Na2BaSn intermetallic (P6_3/mmc, no. 194)
functional: r²SCAN+rVV10
volume: 37.2 Å³ per atom

zirconium monohydride (Fm-3m, no. 225), without spin polarization
functional: r²SCAN
volume: 13.1 Å³ per atom
experiment: ZrH (P42/mmc): volume 13.01 Å³/atom (diffraction)

NiRh2 intermetallic (Immm, no. 71)
functional: GGA-PBE
volume: 13.1 Å³ per atom

Ruddlesden–Popper Sr4Ti3O10
functional: r²SCAN+rVV10
volume: 12.5 Å³ per atom